| Formula | Symmetry | System | Method | Remark | Result | lab value |
|---|---|---|---|---|---|---|
| pseudocubic Si3P4 | P-43m | -1.5% biaxial strain in the (110) plane | r²SCAN | - | density ρ 2.706 g/cm^3; average nearest-neighbor distance 2.252 Å; distance from silicon to the closest atom in its first coordination shell 2.252 Å; longest Si–neighbour distance in the first coordination sphere 2.269 Å; perpendicular strain ε_⊥ along the (110) normal 0.638 % | - |
| trigonal ordered Ga0.5Al0.5Sb | P3m1 | +2% uniaxial deformation along [0001] | GGA-PBEsol | - | strain energy 3.359 meV/atom; uniaxial stress (tension positive) 2.015 GPa | - |
| fcc Ir | Fm-3m | -2.25% uniaxial strain along [111] | GFN1-xTB (tight binding) | - | strain energy 6.525 meV/atom; uniaxial stress (tension positive) -6.786 GPa | - |
| rhombohedral thallium(I) hexafluorophosphate | R-3m | +1.6% equibiaxial strain in (0001) | r²SCAN | doubtful: two programs disagree under PBEsol | average volume per atom 15.1 Å3/atom | unstrained TlPF6 (Pa-3): volume 15.64 Å³/atom (diffraction) |
| Cu2Si | Immm | - | vdW-DF2 | doubtful: it relaxed to a cell whose proportions differ from the given one's by over 8% | average volume per atom 14.0 Å3/atom | - |
| tetragonal AgLiSO4 | I-4 | - | GGA-PBEsol | - | E_f -1.45 eV atom⁻¹ | - |
| trigonal AlK2O2F | P-3m1 | - | PET-OMat-S (machine-learned potential) | - | lowest zone-center optical phonon frequency (negative if imaginary) 110.7 1/cm | - |
| monoclinic MoCr2Li3O6 | C2/m | - | GGA-PBEsol | doubtful | net magnetic moment μ 0.25 μB per atom | - |
| orthorhombic Pt4CrHf | Pmmm | - | GGA-PBEsol | not the ground state | E_f -0.55 eV atom⁻¹ | - |
| orthorhombic InAl7Cu2Ag2 | Fmm2 | - | GGA-PBEsol | - | bulk modulus B_0 93 GPa | - |
| tetragonal InScYN3 | I4mm | +0.8% equibiaxial strain in (001) | PET-OMat-S (machine-learned potential) | - | strain energy 1.405 meV/atom; average in-plane normal stress (+ tensile, − compressive) 2.073 GPa | - |
| CuAg | Fd-3m | - | PET-OMAD-S (machine-learned potential) | - | E_f 0.13 eV atom⁻¹ | - |
| tetragonal RhLa2Se | P4/mmm | - | PBEsol+DMFT | - | maximum long-time d-shell magnetic moment in the paramagnetic phase 0.000 μ_B; largest instantaneous d-shell magnetic moment 1.174 μ_B; quasi-particle mass in units of the bare band mass 1.017 | - |
| full-Heusler SnNi2Hf | Fm-3m | - | GGA-PBEsol | - | average volume per atom 14.9 Å3/atom | volume 15.19 Å³/atom (diffraction) |
| monoclinic Ag2SiS3 | Cc | - | HSE06 | - | E_f -0.47 eV atom⁻¹ | - |
| orthorhombic ordered Ga0.2Al0.8N | Immm | - | r²SCAN | - | unit cell dimension a 2.881 Å; unit cell dimension b 4.075 Å; cell length c 14.42 Å; density ρ 4.861 g/cm^3; average nearest-neighbor distance 2.020 Å; distance from gallium to the closest atom in its first coordination shell 2.037 Å | - |
| tetragonal CuYOSe | P4/nmm | 2.5 GPa | r²SCAN | without LO-TO splitting | highest optical phonon frequency at Γ 541 1/cm | - |
| Pt5InAl4 | P4/mmm | - | GGA-PBEsol | - | E_f -0.85 eV atom⁻¹ | - |
| trigonal GeSc4STe6 | P-3m1 | - | PET-OMat-S (machine-learned potential) | doubtful: it includes the strain energy of another functional's geometry | E_f -1.06 eV atom⁻¹ | - |
| trigonal Sr3SSe2 | P-3m1 | - | PET-MAD-S 1.6 (machine-learned potential) | - | polycrystalline shear modulus in the Voigt-Reuss-Hill approximation 31.56 GPa; Young's modulus (Voigt–Reuss–Hill average) 77.43 GPa; elastic stiffness coefficient c11 87.19 GPa; elastic stiffness coefficient c12 24.05 GPa; elastic stiffness coefficient c13 30.69 GPa; elastic stiffness coefficient c33 79.59 GPa | - |
| Ba3In2O6 | I4/mmm | - | BEEF-vdW | - | average volume per atom 18.1 Å3/atom | volume 17.29 Å³/atom (diffraction) |
| La4Ag3Zn | P4/mmm | at 8 GPa | optB88-vdW | - | N(E) within ~0.2 eV of E_F 1.035 states/eV per atom | - |
| trigonal Ni2YP2 | P-3m1 | lattice fixed to that of ScNi2P2 | WC | - | calculated band-gap energy 0.00 eV | - |
| BeZn3Te4 | P-4m2 | +2.4% biaxial strain in the (100) plane | GGA-PBEsol | - | lowest zone-center optical phonon frequency (negative if imaginary) 49.46 1/cm; average high-frequency dielectric constant 8.715; polarization-averaged long-wavelength refractive index 2.952 | - |